Calculated properties

Formula, Symmetry, System, Method, Result, experiment
gamma-CuI, F-43m, -, r2SCAN meta-GGA, "VRH Poisson's ratio 0.334; speed of sound (longitudinal, polycrystalline) 3.379 km/s; transverse acoustic velocity vT in polycrystalline form 1.686 km/s; Debye temperature ΘD from the average sound velocity 187.1 K", "longitudinal speed of sound = 2.797 km/s (zincblende, single crystal, 300 K, Hill average of single-crystal constants, ultrasonic pulse), Debye temperature = 165 K (from elastic constants, from the elastic constants measured by Hanson et al.)"
C3F6, P-1, 2 GPa, r2SCAN+D3(BJ), longest F–X distance (X = first-shell neighbor) 1.347 Å; relative volume variation -11.37 %, -
TiNi4Al5, P4/mmm, -, DFT (PBEsol), formation energy from the elements -0.63 eV per atom, -
Pb6SiO8, F-43m, -, HSE06 hybrid DFT, CBM effective mass 0.46 m_e, -